[DFT-PBEsol] Nb5Ga intermetallic in P2/m, monoclinic, +0.75% uniaxial strain along [100] (remark: doubtful: it relaxed to a cell whose proportions differ from the given one's by over 8%): average DOS within approximately ±0.2 eV of the Fermi level = 0.849 states/eV per atom, strain-induced change in total energy = 0.361 meV atom⁻¹, uniaxial stress σ (positive in tension) = 1.053 GPa
[DFT-PBEsol] Al4BAs5 in R3m, rhombohedral: E_f = -0.22 eV per atom
[MS-PBEl] LaCu intermetallic in P6_3/mmc, hexagonal, on the lattice of LaIr: computed electronic band gap = 0.00 eV
[DFT-r2SCAN] magnesium silver aluminum selenide (Mg2AgAlSe4) in I-42m, tetragonal: lowest optical phonon frequency at Γ (imaginary shown as negative) = 47.53 cm-1, mean electronic dielectric constant ε∞ = 5.044, directionally averaged long-wavelength refractive index = 2.246, linear birefringence (e-ray index minus o-ray index) = -0.056
[DFT-r2SCAN] Cd3Sc3Sb3SeS2 in Cm (remark: doubtful): hole effective mass mh* harmonically averaged over directions = 1.270 m_e
[PET-OMat-S (machine-learned potential)] SrCaSb4 in P-1, +1% biaxial strain in the (001) plane (remark: without LO-TO splitting): maximum zone-center phonon frequency (no LO-TO splitting) = 154 cm-1
[SCAN+rVV10] Ba2PdO4 in Cmmm: average volume per atom = 19.2 A^3/atom
[DFT-HSE06] silicon(IV) oxide in P2_1/c, monoclinic, -1.5% biaxial strain in the (100) plane: computed electronic band gap = 7.49 eV; vs measured: unstrained SiO2 (hexagonal, P3121): band gap = 8.9 eV (direct)
[DFT-PBEsol] delafossite CuInO2 in R-3m (remark: without LO-TO splitting): maximum zone-center phonon frequency (no LO-TO splitting) = 656 cm-1; vs measured: highest zone-centre phonon = 678 cm⁻¹ (3-layer polytype, powder, Raman)
[DFT-PBEsol] platinum diantimonide in Fm-3m, cubic: lowest optical phonon frequency at Γ (imaginary shown as negative) = 112.5 cm-1
[MACE-MPA-0 (machine-learned potential)] Ba2Cu2HfSe4S in Cm, monoclinic: bulk modulus K = 45 GPa
[PBEsol+DMFT] ZrMoSe2Te2 in P2/m: largest paramagnetic-state d-shell local moment at long times = 0.709 μ_B, largest instantaneous d-electron local moment = 1.968 μ_B, quasiparticle mass enhancement factor m*/mb = 1.487
[PET-OMat-S (machine-learned potential)] WMo3N4 in Cmm2: E_f = -0.36 eV per atom
[optB86b-vdW] Sn2PtS3Te3 in P3m1, trigonal: computed electronic band gap = 0.00 eV
[PET-OMat-S (machine-learned potential)] ordered InP0.6Sb0.4 in I-4m2, tetragonal (remark: without LO-TO splitting): maximum zone-center phonon frequency (no LO-TO splitting) = 287 cm-1
[HISS+SOC] dolomite-type SrMgC2O6, +1% biaxial strain in the (0001) plane: computed minimum direct energy gap = 8.272 eV
[DFT-HSE06] CsAgCl2 in P4/nmm: computed minimum direct energy gap = 4.039 eV
[PET-OMat-S (machine-learned potential)] orthorhombic SrCuO2, +3.6% shear strain between [010] and [001]: strain-induced change in total energy = 4.062 meV atom⁻¹, shear stress = 2.455 GPa
[DFT-PBEsol] BaMgOS in P63mc: conduction-band effective mass = 0.30 m_e
[PBEsol+DMFT] antiperovskite Mn3AgN in Pm-3m, cubic (remark: not the ground state): largest paramagnetic-state d-shell local moment at long times = 3.511 μ_B, largest instantaneous d-electron local moment = 3.678 μ_B
[DFT-PBEsol] Pb2Sn2SSe3 in Pmm2, orthorhombic, +0.75% uniaxial strain along [010]: computed electronic band gap = 0.00 eV
[optB88-vdW] gold in I4/mmm, tetragonal: average volume per atom = 18.2 A^3/atom; vs measured: Au (Fm-3m): volume = 16.96 Å³/atom (diffraction)
[DFT-PBEsol] LiAgS in Pmn21: average volume per atom = 17.2 A^3/atom
[DFT-PBEsol] titanium niobium nitride (TiNb2N3) in P6_3/mmc, hexagonal: E_f = -1.50 eV per atom